vdW-DF3-opt2 gives the $\mathrm{Ag_{Ru}}$ defect (next to 8 Al, 2 Co, 1 Ni and 3 Ru) in orthorhombic Ru$_{3}$CoNi$_{2}$Al$_{6}$ (Amm2, no. 38) (1 of 6 replaced) a density of states within about 0.4 eV of the Fermi energy of 0.384 states/eV per atom. r²SCAN+D3(BJ)-ATM predicts that a 2D slab of rhombohedral lithium hexachlorohafnate (R$\bar{3}$, no. 148) (3 monolayers) has a cleaving energy of 0.2 J m-2. r2SCAN predicts that the $\mathrm{Cl_{Se}}$ defect (site 1 of 6) in triclinic MgCd$_{2}$Se$_{3}$ (P1, no. 1) (1 of 12 replaced) has an a of 4.314 Å, a cell length b of 7.497 Å, a c of 11.48 Å, an average distance from the impurity site to the 4 nearest atoms of 2.828 Å and a change in cell volume per atom of 2.191 %. r²SCAN+rVV10+SOC gives the $\mathrm{Li_{Mg}}$ defect (site 1 of 3) in monoclinic Mg$_{3}$Cd$_{3}$S$_{4}$Te$_{2}$ (Cm, no. 8) (1 of 9 replaced) (remark: doubtful: it includes the strain energy of another functional's geometry) a substitutional energy of 0.9 eV. PET-OMat-S (machine-learned potential) gives a neutral Ir vacancy (8-fold site) in La3Ir3Ga2 (P21/m) (32-atom cell, from the pure elements) a formation enthalpy of 1.4 eV. BEEF-vdW gives the (11-20) surface of SrZnBiH (P3m1) (13.5 Å film) a theoretical minimum vertical band gap of 1.174 eV. N12-SX gives the (100) face of tetragonal SrCuSeF (P4/nmm, no. 129) (d$_{slab}$ = 6.0 Å) a theoretical VBM–CBM gap of 1.7 eV. In the lab, SrCuSeF (P4/nmm) shows a band gap of 2.8 eV (film, UV-vis-NIR optical transmission). PBEsol gives the neutral $\mathrm{Vac_{Al}}$ defect in tetragonal In$_{4}$AlSb$_{5}$ (I$\bar{4}$, no. 82) (40 atoms per supercell) a theoretical ε(lowest unoccupied) − ε(highest occupied) of 0.000 eV. r2SCAN predicts that the (110) surface of Au8Ga2Sb (C2/m) (3.7 Å film) (remark: doubtful: it includes the strain energy of another functional's geometry) has an E$_{surf}$ of 0.7 J m-2. vdW-DF-cx predicts that orthorhombic Cd$_{3}$ZnSSe$_{3}$ (Amm2, no. 38) (remark: doubtful: it includes the strain energy of another functional's geometry) has a formation energy per atom of -0.6 eV/atom. rVV10 predicts that orthorhombic Nb$_{2}$MoVS$_{8}$ (Imm2, no. 44) has a density of states within about 0.4 eV of the Fermi energy of 0.645 states/eV per atom. PBEsol+DMFT predicts that rhombohedral HgMnO$_{3}$ (R$\bar{3}$, no. 148) has a largest persistent d-electron local moment in the paramagnet of 2.931 μ_B and a largest instantaneous d-shell magnetic moment of 3.133 μ_B. r2SCAN gives triclinic BaSrSb$_{2}$H$_{2}$ (P1, no. 1) an excess enthalpy over a mechanical mixture of P1 BaSbH and P1 SrSbH of 0.812 meV per atom. r2SCAN gives the $\mathrm{Cd_{Al}}$ defect (site 2 of 2) in tetragonal Ti$_{12}$NiAl$_{3}$ (P4/mmm, no. 123) (1 of 6 replaced) a substitutional energy of 1.2 eV. r²SCAN+rVV10 predicts that cubic CdHg$_{3}$S$_{4}$ (Pm$\bar{3}$m, no. 221) (remark: doubtful: the cell and its end members may not have kept one structure) has an excess enthalpy over a mechanical mixture of Fm$\bar{3}$m CdS and Fm$\bar{3}$m HgS of 5.162 meV per atom. HSE06 predicts that the $\mathrm{Ga_{Zn}}$ defect (site 3 of 3) in tetragonal Zn$_{12}$In (I4/mmm, no. 139) (4.17% Ga substitution) has a density of states within about 0.4 eV of the Fermi energy of 0.276 states/eV per atom.